compound	space group	system	method	computed energy gap [eV]	experimental value
scandium sesquiselenide	Fddd, no. 70	-	HSEsol	1.40	band gap 2.13 eV
Zr3CP	Cmcm	-	vdW-DF3-opt2	0.00	-
Be$_{2}$HgZn$_{3}$S$_{6}$	C2, no. 5	-	LDA	1.86	-
CoNiAs	P-62m	(10-10) surface, 15.6 Å film	HSE06	0.00	-
CrGe$_{2}$F$_{6}$	P-1, no. 2	sheet, 2 layers	BEEF-vdW	0.99	-
Mg$_{2}$Sc$_{3}$Ni$_{2}$	Cmmm, no. 65	(110) slab, 7.2 Å film	HSE06	0.00	-
MgHg$_{2}$Se$_{2}$S	P1, no. 1	-	HSE06	1.01	-
In2Al2NAs3	P-4m2	-	mBJ	0.49	-
YRuZn2	I4/mmm	-	HSE06	0.00	-
TmAuSn	F-43m, no. 216	(110) slab, 4.7 Å film	r2SCAN	0.00	-
Zr$_{5}$MoRh$_{4}$	P4/mmm, no. 123	(101) slab, 12.9 Å film	HSE12s	0.00	-
Ga$_{2}$Al$_{2}$NP$_{3}$	Cm, no. 8	-	HSE06	0.37	-
strontia	-	(10-11) film, about 15 Å thick	HSE12	3.43	-
PtNi$_{3}$Al$_{6}$	P3m1, no. 156	(11-20) slab, 8.1 Å film	SG4	0.00	-
YNiIn2	Cmcm	(001) surface, 7.3 Å film	PBEsol	0.00	-
NbWMo$_{2}$	Immm, no. 71	(010) slab, 9.0 Å film	r2SCAN+rVV10	0.00	-
MgRhSb	F-43m, no. 216	(110) slab, 6.6 Å film	r2SCAN	0.00	-
ScHfRhCo	F-43m, no. 216	(110) slab, 11.2 Å film	HSE06	0.00	-
PdZn$_{3}$	I4/mmm, no. 139	(100) slab, 9.4 Å film	optB88-vdW	0.00	-
Cr4AgZnSe8	F-43m	-	PBEsol	0.00	-
Lu$_{3}$Te$_{2}$SeH$_{3}$	R32, no. 155	-	HSE06	2.16	-
V$_{2}$WCr$_{3}$	Cmmm, no. 65	(100) slab, 8.3 Å film	HSEsol	0.00	-
CaRhSb$_{2}$	R3m, no. 160	(11-20) slab, 8.5 Å film	HSE06	0.23	-
TiSe2	P-3c1	sheet, 2 layers	rev-vdW-DF2	0.00	TiSe2 (P-3c1): band gap 0.15 eV (film, 1 layer, 10 K, ARPES)